Calculated properties

| compound | space group | case | method | calculated bandgap [eV] | lab value |
|---|---|---|---|---|---|
| hexagonal LiO | P63/mmc | -0.75% uniaxial strain along [1-100] | HSE06 | 4.61 | unstrained LiO (P63/mmc): optical gap = 3.0 eV (powder, 295 K, UV/Vis diffuse reflectance) |
| Bi2Sb2Sc2Te9 | Cm | - | r²SCAN+rVV10 | 0.72 | - |